First-principles data

| Formula | Space group | Case | Method | Volume per atom [Å³/atom] | lab value |
|---|---|---|---|---|---|
| orthorhombic As1 Ni4 P1 Si2 Y2 | Amm2 | - | rMS-RPBEl | 14.8 | - |
| monoclinic Ag1 Mo1 Ta1 W1 | Pm | - | PET-OMat-S (machine-learned potential) | 17.0 | - |
| trigonal Al1 As2 In5 P4 | P3m1 | - | DFT (LDA) | 24.9 | - |
| monoclinic Bi4 Se1 Te5 | C2/m | - | rVV10 | 35.1 | - |
| TiMnRhPb | F-43m | - | DFT-PBEsol | 15.1 | - |
| rhombohedral Se1 Zn1 | R3m | -2% equibiaxial strain in (0001) | DFT-HSE06 | 22.5 | unstrained Se1 Zn1 (F-43m): volume 22.76 Å³/atom (diffraction) |
| orthorhombic Al1 Ru1 | Cmme | - | WC | 13.9 | Al1 Ru1 (Pm-3m): volume 13.39 Å³/atom (diffraction) |
| monoclinic Al1 Ga2 In1 N2 P2 | Pm | - | DFT-PBEsol | 16.3 | - |
| monoclinic Cd2 Hg1 Mg2 Se1 Te4 | Cm | -2% equibiaxial strain in (010) | PET-MAD-S 1.6+D3(BJ) (machine-learned potential) | 32.0 | - |
| monoclinic Ba2 C1 Cl2 N2 | C2/m | - | PET-OMAD-S (machine-learned potential) | 24.1 | - |
| tetragonal Ag2 Cd1 O4 | I4_1/a | - | DFT-r2SCAN | 12.4 | - |
| orthorhombic Co2 Ta3 W1 | Fmm2 | - | DFT-HSE06 | 14.9 | - |
| tetragonal C1 Si5 Y8 | I-4 | - | DFT-PBEsol | 22.4 | - |
| tetragonal Al1 Au2 Ga1 Se4 | I-42m | - | WC | 24.3 | - |
| monoclinic Ca1 Mg3 Se4 | Cm | at 2 GPa | DFT (LDA) | 24.3 | - |
| trigonal Mg2 N2 Sr1 | P-3m1 | - | DFT-PBEsol | 14.3 | - |
| orthorhombic As2 In3 Sb1 | Cmc2_1 | - | DFT-r2SCAN | 30.7 | - |
| B2 NiMn | Pm-3m | +4.5% axial strain in the [001] direction | LAK | 13.3 | unstrained NiMn (Pm-3m): volume 13.23 Å³/atom (diffraction) |
| tetragonal Au1 Cu1 Zr1 | I4mm | - | MS-B86bl | 16.9 | - |
| orthorhombic Ni1 Ru1 Sc1 Zn1 | Pmmm | - | PET-OMat-S (machine-learned potential) | 14.4 | - |
| PtS-type PtO | - | - | DFT (LDA) | 12.4 | volume 12.34 Å³/atom (diffraction) |
| monoclinic Rb2 Sc1 Se4 Y1 | P2/m | -1.2% axial strain in the [001] direction | PET-OMAD-S (machine-learned potential) | 28.0 | - |
| orthorhombic Al2 Ru3 Si1 | Cmmm | - | r²SCAN+rVV10 | 12.8 | - |
| tetragonal Br1 Ca3 Cl2 Sb1 | P4/mmm | - | r²SCAN+D4 | 30.5 | - |